{"formula": "AlBP₂", "sg": "Pmn2₁", "case": "[001] axis strained by +2.4%, remaining dimensions unchanged", "xc": "GW (G₀W₀@r²SCAN)", "calculated minimum direct band gap [eV]": 1.653}
{"formula": "HgZnSe₂", "sg": "Pmc2₁", "case": "in the HgCdSe₂ lattice", "xc": "B3PW91", "calculated minimum direct band gap [eV]": 0.877}
{"formula": "Ag₃TaSSe₃", "sg": "R3m", "xc": "DD-RSH-CAM", "calculated minimum direct band gap [eV]": 3.732}
{"formula": "Cs₂Cd₂SSe₂", "sg": "C2/m", "case": "biaxial ε_∥ = +2%, (100) plane", "xc": "rSCAN", "calculated minimum direct band gap [eV]": 1.746}
{"formula": "wurtzite GaP", "case": "at a pressure of 1.5 GPa", "xc": "RS-DDH", "calculated minimum direct band gap [eV]": 2.144, "experiment": "GaP (wurtzite, P63mc): band gap 2.13 eV (nanostructure, 4 K)"}
{"formula": "KInCl3", "sg": "R3", "case": "-0.5% biaxial strain in the (0001) plane", "xc": "evGW0@r²SCAN", "calculated minimum direct band gap [eV]": 4.933}
{"formula": "MgCd₅Se₄Te₂", "sg": "P3m1", "xc": "SCAN0", "calculated minimum direct band gap [eV]": 1.881}
{"formula": "InAl₂GaBAs₅", "sg": "Cm", "case": "biaxial ε_∥ = +1%, (001) plane", "xc": "HSE06", "calculated minimum direct band gap [eV]": 1.299, "E(ε) − E(0) [meV per atom]": 1.847, "direction-averaged in-plane stress σ_ip (positive for tension) [GPa]": 1.344}